Cu2In2HfSnO8 [Imm2] was studied in DFT (PBEsol), where its net magnetic moment equals 0.02 μB per atom. Within HSE06@PBE, a sheet of BiSb3S3Te3 (remark: doubtful) is found to have an ionization potential of 5.62 eV. WTe2 [Pmn2_1] was studied in r2SCAN+D3(BJ), where its lattice constant a equals 3.503 Å, its lattice constant b equals 6.273 Å, its lattice constant c equals 14.24 Å, its density equals 9.323 g/cm³, its mean distance to the nearest neighbour equals 2.743 Å and its mean spacing of the layers equals 7.119 Å. As measured, WTe2 (Pmn21) has a = 3.496, b = 6.282, c = 14.073 Å (orthorhombic Td, earlier experimental lattice parameter, on the paper's own axes) and a density of 9.43 g/cm³. The (001) surface plane of Cd [I4/mmm] (13.0 Å film) was studied in DFT (PBEsol), where its density of states within about 0.2 eV of the Fermi level equals 0.376 states/eV per atom. A sheet of In2SeS [R3m] (3 layers) was studied in HSE06@PBE, where its theoretical band gap equals 1.54 eV. Within PET-MAD-S 1.6 (machine-learned potential), the (010) surface of CsRb [P21/m] (8.4 Å film) is found to have a surface energy of 0.06 J/m². The (0001) surface plane of beta-Si3N4 (7.3 Å film) was studied in DFT (LDA), where its theoretical band gap equals 1.76 eV. When bulk Si3N4 (amorphous) is measured, the band gap is 5.0 eV (approximate value). Within DFT (r2SCAN), a sheet of Sc2Se2Te [R-3m] (2 layers) is found to have an ionization potential of 6.04 eV.